DFT results

1. Al6AsN3P2 (space group No. 6), neutral Al vacancy (site 6 of 6), calculated in a cell of 24 atoms: r²SCAN+rVV10 calculated widest gap near the Fermi level 0.309 eV, calculated gap between filled and empty levels 0.000 eV
2. ordered Mg2Sn1.5Ge1.5O8 (space group No. 156): evGW0@r²SCAN calculated widest gap near the Fermi level 5.023 eV, calculated gap between filled and empty levels 5.023 eV
3. Bi8K2Se13 (space group No. 2), As replacing Bi (site 2 of 4), 1/16 substitution: LC-ωPBE calculated widest gap near the Fermi level 5.543 eV, calculated gap between filled and empty levels 5.543 eV; vs measured: undoped Bi8K2Se13 (phase not stated): band gap = 0.76 eV
4. IrLiSbSc (space group No. 216), Na replacing Li, 25% Na doping: DFT-LDA calculated widest gap near the Fermi level 0.834 eV, calculated gap between filled and empty levels 0.834 eV
5. Cd25Fe2S27 (space group R3m), far pair: r²SCAN+rVV10 (remark: doubtful: the moment doesn't fit the electron count, so bands are partly filled on this k-mesh) calculated widest gap near the Fermi level 0.533 eV, calculated gap between filled and empty levels 0.000 eV
6. hexagonal BiK3 (space group No. 194), As replacing Bi, 1/6 substitution: hybrid DFT (HSE06) calculated widest gap near the Fermi level 0.496 eV, calculated gap between filled and empty levels 0.496 eV
7. NaLi2AsO4 (space group Pmn21), Cl substituting for O (site 2 of 3), 1 in 16: DD-PBE0 (remark: doubtful) calculated widest gap near the Fermi level 3.803 eV
8. NaAlPO4F (space group C2/c), Ge substituting for P, 1 in 4: DFT (PBEsol) calculated widest gap near the Fermi level 4.950 eV, calculated gap between filled and empty levels 0.021 eV
9. Br2Sr2Te (space group No. 164), Se replacing Br, 1/12 substitution: HSE06+D3(BJ) calculated widest gap near the Fermi level 2.526 eV, calculated gap between filled and empty levels 0.992 eV, net spin moment of the cell 1 μB, largest spin moment on one atom 0.453 μB
10. B-O5Ta2 (space group No. 15): revPBE0 calculated widest gap near the Fermi level 5.531 eV, calculated gap between filled and empty levels 5.531 eV; vs measured: O5Ta2 (phase not stated): band gap = 4.2 eV (300 K)
11. AgCdCuGeSe4 (space group No. 82): hybrid DFT (HSE06) calculated widest gap near the Fermi level 0.839 eV, calculated gap between filled and empty levels 0.839 eV
12. Al4Ga4NP7 (space group No. 1), Pb replacing Ga (site 3 of 4), 1/8 substitution: DFT-LDA (remark: doubtful: the moment doesn't fit the electron count, so bands are partly filled on this k-mesh) calculated widest gap near the Fermi level 0.554 eV, calculated gap between filled and empty levels 0.000 eV
13. Ba3BrInSe4 (space group No. 69), Sb replacing Se, 1/16 substitution: HSE12s calculated widest gap near the Fermi level 1.109 eV, calculated gap between filled and empty levels 1.109 eV, net spin moment of the cell 1 μB, largest spin moment on one atom 0.291 μB
14. AsGaNa (space group No. 12), neutral Ga vacancy, calculated in a cell of 36 atoms: N12-SX calculated widest gap near the Fermi level 0.557 eV
15. M'-O4TaY (space group No. 13), Au replacing Ta, 1/4 substitution: B1WC calculated widest gap near the Fermi level 3.232 eV, calculated gap between filled and empty levels 3.232 eV; vs measured: O4TaY (P2/c): optical gap = 5.1 eV (at an unstated temperature, from absorption and luminescence, on a powder)
16. ClCuH3N (space group No. 199), neutral N vacancy, calculated in a cell of 48 atoms: PBEsol+D3(BJ) calculated widest gap near the Fermi level 1.901 eV, calculated gap between filled and empty levels 0.000 eV